Cd₃Hg₂Se₂Te₃ (Cm), (010) surface, slab thickness = 4.5 Å
functional: SCAN+rVV10
ionization energy: 5.53 eV

niobium hemicarbide (Nb₂C) (Pnma), W on the Nb site (W_Nb) (site 2 of 2), 1/16 substitution
functional: HSEsol+SOC
density of states within about 0.4 eV of the Fermi level: 0.226 states/eV per atom

TaW₃Se₆Te₂ (Pmm2), Fe on the W site (Fe_W) (site 2 of 3), 1/6 substitution
functional: r2SCAN+rVV10
density of states within about 0.4 eV of the Fermi level: 0.378 states/eV per atom
spin polarisation near the Fermi level: 33.18 %
net spin moment of the cell: 1.619 μB
largest spin moment on one atom: 2.840 μB

Sc5Co4Ga (P4/mmm), (110) surface, 8.8 Å film
functional: r²SCAN
density of states within about 0.2 eV of the Fermi level: 0.613 states/eV per atom
largest spin moment on one atom: 1.238 μB

TaTiCo₄Al₁₀ (C2/m)
functional: PBEsol
bulk modulus: 139 GPa

YPt₂Si (Pnma), Ge on the Si site (Ge_Si), 1/8 substitution
functional: optB88-vdW
remark: doubtful: it includes the strain energy of another functional's geometry
substitution energy: 0.55 eV

RuSn₄ (Ccce), (110) surface, slab thickness = 11.0 Å
functional: MS0
density of states within about 0.2 eV of the Fermi level: 0.504 states/eV per atom

CuPS (Pnma)
functional: r2SCAN+rVV10
theoretical band gap: 0.00 eV

C40 CrSi2 (P6222), Cd substituting for Si, 1 in 18
functional: HSE06
theoretical widest gap near the Fermi level: 0.335 eV
theoretical gap between filled and empty levels: 0.335 eV
net spin moment of the cell: 2 μB
largest spin moment on one atom: 1.448 μB
experiment: undoped CrSi2 (P6222): band gap = 0.35 eV

Pb₃S₂Te (C2/c)
functional: r²SCAN
remark: doubtful
hole mass (harmonic mean over directions): 0.150 m_e

CdZnSi2As4 (I-4)
functional: LDA
hole mass (harmonic mean over directions): 0.155 m_e
shear modulus (Hill average): 38.65 GPa
Young's modulus (Hill average): 98.82 GPa
elastic constant C11: 112.2 GPa
elastic constant C12: 55.43 GPa
elastic constant C13: 57.93 GPa

Ge₂SbSe₃ (P2₁/m)
functional: rVV10
bulk modulus: 24 GPa